Calculated properties

Q: What does r2SCAN give for Ti₄CuGa (I422, #97)?
A: The volume is 15.9 Å³/atom.

Q: What does GW (G₀W₀@r²SCAN) give for BeZn₃TeS₃ (R3m, #160)?
A: The theoretical smallest direct gap is 2.794 eV.

Experimentally, Pd (fcc, Fm-3m) has a resistivity of 10.2 μΩ cm (298 K).
Task: estimate the r2SCAN result for hcp palladium (P6₃/mmc, #194).
Answer: phonon-limited resistivity at 300 K 15.8 μΩ cm

Q: What does AM05 give for Ca2Mn4N2AsP (Amm2) (remark: not the ground state)?
A: The theoretical band gap is 0.00 eV.

Q: What does PET-OMat-S (machine-learned potential) give for CsNa₂SbSeS₃ (Cm, #8)?
A: The shear modulus (Hill average) is 8.65 GPa, the Young's modulus (Hill average) is 22.18 GPa, the highest zone-centre vibration of the computed cell is 357.0 cm⁻¹, the energy of mixing from CsNa2SbSe4 and CsNa2SbS4 in the I-42m structure is 1.178 meV/atom, the Poisson's ratio (Hill average) is 0.282 and the longitudinal speed of sound in a polycrystal is 3.041 km/s.

Q: What does optB88-vdW give for PSeCl (P2₁/m, #11)?
A: The hole mass (harmonic mean over directions) is 1.063 m_e.

Q: What does PBEsol give for Hf₄PtPd (P4/mmm, #123) (under uniaxial strain of +1.2% in the [001] direction) (remark: without LO-TO splitting)?
A: The highest zone-center phonon frequency is 173 cm-1.

Q: What does r2SCAN give for ordered AgCl₀.₇₅Br₀.₂₅ (I-42m, #121)?
A: The mean electronic relative permittivity is 3.638 and the long-wavelength refractive index (mean over directions) is 1.907.

Q: What does PBEsol give for Cs5AgCl4 (I4/mmm) (-1.6% uniaxial strain along [001])?
A: The lowest optical phonon at the zone centre (negative if imaginary) is 14.40 cm⁻¹.

In experiments on In0.5Ga0.5N (alloy, wurtzite, P63mc), the band gap is 1.75 eV (film, 295 K, optical absorption).
Task: estimate the r²SCANh result for ordered In₀.₅Ga₀.₅N (P3m1, #156) (ε = -3% along [0001], all other strain components zero).
Answer: theoretical smallest direct gap 1.576 eV, energy relative to the unstrained cell 13.09 meV/atom and uniaxial stress, positive in tension -10.31 GPa

Q: What does r2SCAN give for MgScAlS₄ (Imma, #74)?
A: The volume is 20.0 Å³/atom.

Q: What does r²SCAN+SOC give for HfTa₂VC₂ (Pm, #6)?
A: The density of states within about 0.2 eV of the Fermi level is 0.577 states/eV per atom.

Q: What does PBEsol give for digallium pentatelluride (I4/m, #87) (under uniaxial strain of +2.25% in the [100] direction)?
A: The lowest optical phonon at the zone centre (negative if imaginary) is 59.49 cm⁻¹.

Task: estimate the HSE06 result for La₂Pt₂Hg (Immm, #71) (lattice parameters set to La₂Pt₂Zn values).
Answer: lowest optical phonon at the zone centre (negative if imaginary) 55.63 cm⁻¹

Task: estimate the PBEsol+D3 result for Li₄SrN₂ (I4₁/amd, #141).
Answer: formation energy -0.73 eV/atom

Q: What does r2SCAN give for In₄AuSb₅ (Imm2, #44)?
A: The density of states within about 0.4 eV of the Fermi level is 0.410 states/eV per atom.

As measured, VNb (alloy, Im-3m) has a bulk modulus of 153.8 GPa (from elastic constants measured by in-situ neutron diffraction).
Q: What does LDA give for VNb (Fd-3m, #227)?
A: The bulk modulus is 198 GPa.

Q: What does PBEsol give for rubidium tellurate (I-42m, #121)?
A: The formation energy is -1.41 eV/atom.

Q: What does r2SCAN give for NaBiHf2O6 (Imm2)?
A: The hole mass (harmonic mean over directions) is 1.700 m_e.

Q: What does HSE06 give for Ta₂Ti₃C₂N₃ (P-6m2, #187)?
A: The density of states within about 0.2 eV of the Fermi level is 0.195 states/eV per atom, the spin polarisation near the Fermi level is -23.09 % and the largest spin moment on one atom is 0.631 μB.

Q: What does rev-vdW-DF2 give for ordered WS₁.₅Te₀.₅ (P3m1, #156) (under uniaxial strain of +2% in the [11-20] direction)?
A: The theoretical smallest direct gap is 0.869 eV.

Q: What does r2SCAN give for CaHfNi2 (P4/mmm)?
A: The density of states within about 0.2 eV of the Fermi level is 0.611 states/eV per atom, the mean Fermi velocity is 4.342 10⁵ m/s, the Drude plasma energy (mean over directions) is 4.619 eV, the Drude plasma energy (in the basal plane) is 4.942 eV, the Drude plasma energy (along c) is 3.896 eV and the resistivity times mean free path, ρλ (mean over directions) is 11.99 10⁻¹⁶ Ω m².

Task: estimate the AFQMC result for ordered AlP₀.₅Sb₀.₅ (Pmc2₁, #26).
Answer: cohesive energy 3.855 eV/atom

Task: estimate the rVV10 result for I₄BrCl (C2, #5).
Answer: formation energy -0.51 eV/atom

Q: What does PET-OMat-S (machine-learned potential) give for SrYSi₄ (I-4m2, #119)?
A: The formation energy is -0.43 eV/atom.

Q: What does SevenNet-0 (machine-learned potential) give for BaMnSb (P4/nmm, #129) (remark: not the ground state)?
A: The volume is 30.5 Å³/atom.

Q: What does HSE06 give for Ge₂SSeTe₂ (P3m1, #156)?
A: The density of states within about 0.2 eV of the Fermi level is 0.588 states/eV per atom.

Task: estimate the PBEsol result for YCo₂P₂ (I4/mmm, #139).
Answer: density of states within about 0.2 eV of the Fermi level 0.477 states/eV per atom, spin polarisation near the Fermi level 1.00 %, shear modulus (Hill average) 112.6 GPa, Young's modulus (Hill average) 275.4 GPa, elastic constant C11 319.8 GPa and elastic constant C12 76.64 GPa

In experiments on unstrained Ag2ZnSiS4 (Pc), the optical gap is 3.28 eV (at an unstated temperature, by diffuse reflectance spectroscopy).
Q: What does B1WC give for wurtz-stannite Ag₂ZnSiS₄ ((001) biaxial strain, ε = -2%)?
A: The theoretical smallest direct gap is 2.480 eV.

Q: What does AM05+SOC give for IrAl₂ (Fm-3m, #225)?
A: The density of states within about 0.2 eV of the Fermi level is 0.407 states/eV per atom and the mean Fermi velocity is 8.237 10⁵ m/s.

Task: estimate the HSE03 result for Hf₃BN₂ (Immm, #71) (-2.25% biaxial strain in (001), no Poisson relaxation).
Answer: density of states within about 0.2 eV of the Fermi level 0.192 states/eV per atom, energy relative to the unstrained cell 24.98 meV/atom and mean in-plane stress, positive in tension -15.14 GPa

Task: estimate the PBEsol result for Zr₂ZnGa₃ (R-3m, #166).
Answer: density of states within about 0.2 eV of the Fermi level 0.515 states/eV per atom, shear modulus (Hill average) 88.75 GPa, Young's modulus (Hill average) 215.4 GPa, elastic constant C11 241.0 GPa, elastic constant C12 64.58 GPa and elastic constant C13 65.77 GPa